- monoclinic lanthanum disulphide: r²SCAN volume per atom 23.4 Å^3/atom [experiment: LaS2 (Pnma): volume 22.93 Å³/atom (diffraction)]
- orthorhombic Nb₃Sc₄Se in Cmmm: r2SCAN+SOC volume per atom 21.1 Å^3/atom
- triclinic Bi₂Sn₂Zn₂PAs in P1: GGA-PBEsol volume per atom 28.3 Å^3/atom
- LuCoIrGe2 in I-4m2: GGA-PBEsol volume per atom 16.0 Å^3/atom
- trigonal WTiS₃Se in P3m1: optB88-vdW volume per atom 19.5 Å^3/atom
- zinc-blende carborundum, +4.5% biaxial strain in the (111) plane: GAM volume per atom 11.1 Å^3/atom [experiment: unstrained SiC (F-43m): volume 10.35 Å³/atom (diffraction)]
- rhombohedral NiRu₃Y₂ in R-3m: GGA-PBEsol volume per atom 16.6 Å^3/atom
- 3R graphite (carbon), -1.6% biaxial strain in the (0001) plane: rev-vdW-DF2 volume per atom 8.4 Å^3/atom [experiment: unstrained C (R-3m): volume 8.74 Å³/atom (diffraction)]